WC predicts that Ti2Fe3Al in P4/mmm has a volume of 12.2 Å³ per atom.

PET-OMat-S (machine-learned potential) predicts that Ti4N3SO in Cm (+0.8% biaxial strain in the (001) plane) has a volume of 12.2 Å³ per atom.

DFT (r2SCAN) gives InAl3NSb3 in Pmm2 a volume of 24.1 Å³ per atom.

DFT (r2SCAN) predicts that IrNi6Cu in P4/mmm has a volume of 11.2 Å³ per atom.

GFN1-xTB (tight binding) predicts that In3Al2P3As2 in R3m (external pressure of 1 GPa) has a volume of 24.1 Å³ per atom.

MACE-MPA-0 (machine-learned potential) predicts that Be2Mg5ZnS8 in C2 has a volume of 20.3 Å³ per atom.

As measured, unstrained ScCuO2 (P63/mmc) has a volume of 12.78 Å³/atom (200 K, diffraction). hybrid DFT (HSE06) gives 2H-ScCuO2 in P63/mmc (-0.75% uniaxial strain along [0001]) a volume of 12.8 Å³ per atom.

DFT (PBEsol) predicts that TiCu3Al8 in C222 has a volume of 15.6 Å³ per atom.